Calculated properties

compound  space group  case  theory  result  expt.
CaNi₅  No. 191  at the lattice parameters of CaZn₅  DFT (PBE)  density of states within about 0.2 eV of the Fermi level 1.609 states/eV per atom; spin polarisation near the Fermi level -76.27 %; largest spin moment on one atom 0.583 μB  -
monoclinic HfO₂  No. 14  -  MACE-MPA-0 (machine-learned potential)  energy relative to the fluorite structure -72.88 meV/atom  -
O3-KCrS₂  -  (0001)-plane biaxial strain: -1.2%  SevenNet-0 (machine-learned potential)  volume 20.4 Å³ per atom  unstrained KCrS2 (R-3m): volume = 19.99 Å³/atom (diffraction)
Be₃ZnSe₄  No. 215  -  PET-OMat-S (machine-learned potential)  longitudinal speed of sound in a polycrystal 5.310 km/s; transverse speed of sound in a polycrystal 3.120 km/s; elastic Debye temperature 386.8 K  -